Task: estimate the r²SCAN result for Cu2YGaSe4 (I-42m).
Answer: electron band mass 0.66 m0

Q: What does HSE give for TiWAl (I4mm)?
A: The D(E) averaged from about 0.2 eV below to about 0.2 eV above E_F is 0.723 states/eV per atom and the Fermi-surface average of v_F is 3.445 10⁵ m/s.

Q: What does GGA-PBEsol give for Au5Ti (Cmmm, no. 65)?
A: The speed of sound (longitudinal, polycrystalline) is 3.533 km/s, the speed of sound (shear waves, polycrystal) is 1.370 km/s and the Θ_D (elastic) is 180.6 K.

Task: estimate the GGA-PBEsol result for Sc6Co3RuNi2 (I4mm).
Answer: E_form -0.4 eV/atom

Q: What does CHGNet 0.3.0 (machine-learned potential) give for Cu3Au-type Ir3V (at 3 GPa)?
A: The volume per atom is 14 Å3/atom.
In experiments on Ir3V (Pm-3m) at ambient pressure, the volume is 13.85 Å³/atom (diffraction).

Task: estimate the MACE-MPA-0 (machine-learned potential) result for GaIrTiSr (F-43m, no. 216).
Answer: speed of sound (longitudinal, polycrystalline) 3.739 km/s, speed of sound (shear waves, polycrystal) 0.922 km/s and Θ_D (elastic) 119.3 K

Q: What does r²SCAN give for AgLi3Cl4 (R3m, no. 160) ((0001) in-plane biaxial strain of +2%)?
A: The softest optical mode frequency at q = 0 (negative if unstable) is 22.40 1/cm, the orientationally averaged electronic relative permittivity ε_r,∞ is 2.640, the static refractive index n(0) averaged over directions is 1.625 and the birefringence n_∥ − n_⊥ relative to the optic axis is -0.003.

Task: estimate the r²SCAN result for Zn2Cd4Se5Te (P3m1, no. 156) (remark: without LO-TO splitting).
Answer: top zone-centre optical mode 223 1/cm

Q: What does GGA-PBEsol give for Ti4CuHg3 (I4/mmm)?
A: The E_form is -0.1 eV/atom.

Task: estimate the r²SCAN result for CdBaOSe (P6_3mc, no. 186).
Answer: softest optical mode frequency at q = 0 (negative if unstable) 41.94 1/cm, orientationally averaged electronic relative permittivity ε_r,∞ 4.937, static refractive index n(0) averaged over directions 2.222 and birefringence n_∥ − n_⊥ relative to the optic axis -0.218

Q: What does r²SCAN give for PbHg3S4 (P-43m, no. 215) (remark: doubtful: the cell and its end members may not have kept one structure)?
A: The excess enthalpy over a mechanical mixture of F-43m HgS and F-43m PbS is 21.42 meV atom⁻¹.

Q: What does PBEsol+DMFT give for MgNiO2 (I41/amd) (+2% biaxial strain in the (001) plane, other dimensions held) (remark: not the ground state)?
A: The largest long-lived d-shell local moment in the paramagnetic state is 1.891 μB and the largest equal-time local magnetic moment of any d shell is 1.918 μB.